{"compound": "SrZnGa", "space_group": "Imm2, #44", "method": "hybrid DFT (HSE06)", "volume [Å³ per atom]": 24.2}
{"compound": "BaIrNiAu", "space_group": "R3m", "method": "MACE-MPA-0 (machine-learned potential)", "volume [Å³ per atom]": 23.7}
{"compound": "TaNb3As4", "space_group": "C2, #5", "method": "B3LYP", "volume [Å³ per atom]": 18.0}
{"compound": "GeSbO2I", "space_group": "I4mm, #107", "method": "SevenNet-0 (machine-learned potential)", "volume [Å³ per atom]": 20.0}
{"compound": "Ca2SSe", "space_group": "R-3m, #166", "system": "(0001) plane strained biaxially by -1.5%", "method": "DFT (PBEsol)", "volume [Å³ per atom]": 23.4}
{"compound": "ZnS", "space_group": "P63mc, #186", "system": "(0001) plane strained biaxially by +3%", "method": "DFT (PBEsol)", "volume [Å³ per atom]": 20.0, "experimental value": "unstrained ZnS (16-layer polytype, P63mc): volume = 19.78 Å³/atom (diffraction)"}
{"compound": "WPt4", "space_group": "I4/m, #87", "method": "PET-OMat-S (machine-learned potential)", "volume [Å³ per atom]": 15.5}
{"compound": "Au2Al3", "space_group": "P-3m1, #164", "method": "DFT (PBEsol)", "volume [Å³ per atom]": 17.6}
{"compound": "HfCuAg", "space_group": "I4mm", "method": "LAK", "volume [Å³ per atom]": 17.6}
{"compound": "Sr2SH2", "space_group": "I4/mmm", "method": "SCAN", "volume [Å³ per atom]": 18.9}
{"compound": "Ag2CuAl3", "space_group": "Pm", "method": "r2SCAN+D3(BJ)-ATM", "volume [Å³ per atom]": 15.3}
{"compound": "Lu2ScZrP4", "space_group": "P2/m, #10", "method": "DFT (PBEsol)", "volume [Å³ per atom]": 19.0}
{"compound": "CdZn2SSe2", "space_group": "Imm2", "method": "hybrid DFT (HSE06)", "volume [Å³ per atom]": 23.8}
{"compound": "Pt2InSn", "space_group": "P4/mmm, #123", "method": "PET-OMAD-S (machine-learned potential)", "volume [Å³ per atom]": 17.9}
{"compound": "TaW4", "space_group": "R-3m, #166", "system": "(11-20) plane strained biaxially by +2%", "method": "PET-OMAD-S (machine-learned potential)", "volume [Å³ per atom]": 16.4}
{"compound": "MnFe2Zn4", "space_group": "R-3m", "method": "DFT (PBEsol)", "volume [Å³ per atom]": 12.3}
{"compound": "NaVNiAs2", "space_group": "I-4m2, #119", "method": "DFT (PBEsol)", "volume [Å³ per atom]": 17.6}
{"compound": "LaScSb", "space_group": "P4/nmm, #129", "method": "SevenNet-l3i5 (machine-learned potential)", "volume [Å³ per atom]": 29.0}
{"compound": "Sr2SF2", "space_group": "I4/mmm, #139", "method": "SevenNet-l3i5+D3(BJ) (machine-learned potential)", "volume [Å³ per atom]": 19.4}
{"compound": "MgGa2Se4", "space_group": "I-42m, #121", "method": "DFT (r2SCAN)", "volume [Å³ per atom]": 25.3}
{"compound": "Ti3TaIn2", "space_group": "P-3m1", "method": "DFT (PBEsol)", "volume [Å³ per atom]": 17.8}
{"compound": "ReAlSn", "space_group": "I4mm, #107", "method": "PET-OMat-S (machine-learned potential)", "volume [Å³ per atom]": 16.8}
{"compound": "Y4AlGaSi4", "space_group": "C2/m", "method": "DFT (PBEsol)", "volume [Å³ per atom]": 19.9}
{"compound": "Mg4Cu4SnSb3", "space_group": "P-43m, #215", "method": "PET-OMAD-S (machine-learned potential)", "volume [Å³ per atom]": 19.4}